First-principles data

r²SCAN run on L10 NiFe in P4/mmm (remark: doubtful: it includes the strain energy of another functional's geometry) finished: ΔHf = -0.1 eV/atom
PBE run on B12Fe5Tb8 in Immm, no. 71 finished: ΔHf = -0.2 eV/atom
r²SCAN run on BiO6SbSr in P312, no. 149 finished: static dielectric constant κ = 10
HSE06@PBE run on α-germanium(IV) nitride finished: calculated direct gap Eg,dir = 3.733 eV
PBEsol run on Hf2O8TiZr in P-42m, no. 111 (remark: without LO-TO splitting) finished: maximum zone-center phonon frequency (no LO-TO splitting) = 730 cm-1
AM05 run on aluminum diboride in P6/mmm, no. 191, under biaxial strain of -4.5% in the (0001) plane, other dimensions fixed finished: density of states within about 0.2 eV of the Fermi energy = 0.123 states/eV per atom
PBE run on MgO6Sn2Zn in Cm, no. 8 finished: ΔHf = -1.7 eV/atom
PBE run on cubic zinc telluride, +1% biaxial strain parallel to (001) finished: strain energy = 0.994 meV per atom, average in-plane stress (tensile positive) = 0.594 GPa
MACE-MPA-0+D3(BJ) (machine-learned potential) run on wurtzite mercuric selenide in P63mc, no. 186 finished: Hill-averaged shear modulus GH = 9.63 GPa, VRH Young's modulus = 26.93 GPa, elastic constant C11 = 56.53 GPa, elastic constant C12 = 41.21 GPa, elastic constant C13 = 32.50 GPa, elastic constant C33 = 72.41 GPa; vs expt.: HgSe (F-43m): shear modulus 14.8 GPa (isotropic average of measured elastic constants)
r²SCAN run on AlW in Cmmm, no. 65 finished: density of states within about 0.2 eV of the Fermi energy = 0.414 states/eV per atom
PBE run on C2CaO6Sr in Pmc21, no. 26, +1.5% biaxial strain parallel to (001) finished: effective mass of electrons = 1.22 m0
r²SCAN run on monoclinic hafnia finished: lattice parameter a = 5.093 Å, b-axis length = 5.159 Å, c-axis length = 5.269 Å, density ρ = 10.24 g cm⁻³, mean nearest-neighbor separation = 2.066 Å, conventional unit-cell parameter β = 99.48 deg; vs expt.: a = 5.117, b = 5.175, c = 5.291 Å (on the paper's own axes), density 10.3 g/cm³ (monoclinic, powder)
PBEsol run on AlGaInN3 in P3m1, no. 156 finished: cell volume per atom = 12 Å3/atom
PBE run on C15 CaNi2, -1.2% biaxial strain parallel to (001) finished: density of states within about 0.2 eV of the Fermi energy = 0.918 states/eV per atom, strain energy = 2.223 meV per atom, average in-plane stress (tensile positive) = -1.782 GPa
PBE run on AuCu2Sn in Amm2, +1% biaxial strain in the (001) plane, other dimensions held finished: mean nearest-neighbor separation = 2.729 Å, shortest Sn–neighbor distance in the first coordination shell = 2.789 Å, longest center-to-vertex distance in the Sn coordination polyhedron = 3.147 Å
PBE+D3(BJ) run on As2Sb2SeTe5 in Pm, no. 6, -0.5% biaxial strain parallel to (001) finished: cell volume per atom = 28 Å3/atom